Task: estimate the r²SCAN result for the (100) surface plane of Zn2CdSSe2 (I-4m2) (film thickness 8.0 Å).
Answer: calculated band gap 2.1 eV

Task: estimate the HSE12s result for the (100) surface plane of ZrNi2Ge2 (I4/mmm) (film thickness 3.8 Å).
Answer: calculated band gap 0.0 eV

Q: What does HSE06 give for BiSnAu2 (Pmmn)?
A: The calculated band gap is 0.0 eV.

Q: What does PBEsol give for RhIrP4 (Pc)?
A: The calculated band gap is 0.6 eV.

Task: estimate the r²SCAN result for the (001) surface plane of Mo5V2 (C2/m) (film thickness 20.4 Å).
Answer: calculated band gap 0.0 eV

Q: What does HSE06 give for the (010) surface of Sc3Cu (Pnma) (8.7 Å film)?
A: The calculated band gap is 0.0 eV.

Task: estimate the LDA result for a (0001) slab of FeMn3 (thickness ≈ 12 Å, indexed as {0001} in the underlying hexagonal cell, Sn substituted for the outermost Fe).
Answer: calculated band gap 0.0 eV

Task: estimate the HSEsol result for a (100) film of Pt4Ni5 (about 8 Å thick ({110} on the underlying cubic axes), with Co for the outermost Ni).
Answer: calculated band gap 0.0 eV

Q: What does rMS-RPBEl give for the (100) surface plane of MoHfGe (Pnma) (film thickness 13.9 Å)?
A: The calculated band gap is 0.0 eV.

Q: What does HSE06@PBE give for a sheet of W3MoS7Se (Pm) (1 layer)?
A: The calculated band gap is 2.2 eV.

Task: estimate the r²SCAN result for the (001) surface of KMnO4 (Pnma) (11.1 Å film).
Answer: calculated band gap 2.2 eV

Task: estimate the HSE06 result for a (100) slab of In3Zn2 (~11 Å thick).
Answer: calculated band gap 0.0 eV

Q: What does r2SCANh give for PbMgTeSe (P-1)?
A: The calculated band gap is 1.4 eV.

Q: What does r²SCAN give for the (100) surface of WMo2O6 (P42/mnm) (4.9 Å film)?
A: The calculated band gap is 0.0 eV.

Q: What does PBEsol give for Rb2ZrCl2I4 (C2/m)?
A: The calculated band gap is 1.9 eV.

Task: estimate the HSE06 result for Al3Ru2Mg (P4/mmm).
Answer: calculated band gap 0.0 eV

Task: estimate the HSE06 result for Ba2SrIrO6 (C2/m).
Answer: calculated band gap 1.6 eV

Task: estimate the mTASK result for InSbS (C2/m).
Answer: calculated band gap 2.0 eV

Task: estimate the HSE03 result for Al2GaAuLa (Imm2).
Answer: calculated band gap 0.0 eV

Task: estimate the HSEsol result for the (010) surface plane of Ba2CN2Br2 (C2/m) (film thickness 9.2 Å).
Answer: calculated band gap 4.0 eV

Q: What does HSE06 give for Ni2Rh3Ir2 (P-1)?
A: The calculated band gap is 0.0 eV.

Q: What does HSE06 give for the (001) surface plane of IrSc2O6 (P4_2/mnm) (film thickness 18.7 Å)?
A: The calculated band gap is 0.0 eV.

Task: estimate the HISS result for the (001) surface plane of CrTa2 (I4/mmm) (film thickness 14.5 Å).
Answer: calculated band gap 0.0 eV

Task: estimate the HSE06 result for the (010) surface plane of iron monoaluminide (FeAl) (Imma) (film thickness 8.0 Å).
Answer: calculated band gap 0.0 eV
When bulk FeAl (Pm-3m) is measured, the band gap is 0 eV (metallic, no gap).

Task: estimate the HISS result for Bi2HgHf6 (P-62m).
Answer: calculated band gap 0.0 eV

Task: estimate the HSEsol result for the (100) surface of Ba4LaO5 (I4) (4.3 Å film).
Answer: calculated band gap 0.0 eV

Q: What does PBEsol give for Ta4Pt4AlIn3 (P-43m)?
A: The calculated band gap is 0.9 eV.

Q: What does HSE06 give for the (11-20) surface plane of SrAs (P-6m2) (film thickness 9.6 Å)?
A: The calculated band gap is 0.3 eV.

Task: estimate the HSEsol result for the (001) surface plane of YbCsI3 (Pnma) (film thickness 8.3 Å) (remark: 4f levels left out).
Answer: calculated band gap 4.7 eV

Task: estimate the r²SCAN result for the (100) surface plane of NiLaSiN (P4/nmm) (film thickness 3.8 Å).
Answer: calculated band gap 0.0 eV

Task: estimate the HSE06 result for the (110) surface plane of Sn6In5 (C2/m) (film thickness 5.4 Å).
Answer: calculated band gap 0.0 eV

Q: What does r2SCAN+SOC give for Cu2AgLa8 (C2/m)?
A: The calculated band gap is 0.0 eV.